Calculated properties

Within MACE-MPA-0 (machine-learned potential), rhombohedral Ga<sub>8</sub>As<sub>3</sub>PSb<sub>4</sub> [R-3m] is found to have a V/N of 21.2 Å3/atom.

Within r2SCAN, orthorhombic Sr<sub>3</sub>SiO [Imma] is found to have a V/N of 25.7 Å3/atom. Experiment gives Sr3SiO (Pnma) a volume of 25.54 Å³/atom (diffraction).